First-principles data

HISS gives SrMnAs2 (I4/mmm, no. 139) (under 1.5 GPa) a net magnetization of 0.00 μ_B/atom. r2SCAN+D3(BJ) gives C2N2Se3 (Pnma) a unit-cell edge length a of 9.925 angstrom, a b of 13.38 angstrom, a lattice constant c of 4.439 angstrom, a theoretical density of 3.255 g/cm3, a mean nearest-neighbor separation of 1.524 angstrom and a minimum first-shell coordination distance d_min of Se of 1.835 angstrom. In experiments on it, a = 10.14, b = 13.451, c = 4.514 Å (diffraction, on the paper's own axes). r2SCAN meta-GGA predicts that Ga6Al2P5Sb3 (R3m, no. 160) (+1.6% (11-20) biaxial strain, out-of-plane dimension fixed) has a computed E_gap of 0.00 eV. HSE06 hybrid DFT predicts that Cu3NO3Se (R3c) has a computed lowest direct bandgap of 1.841 eV.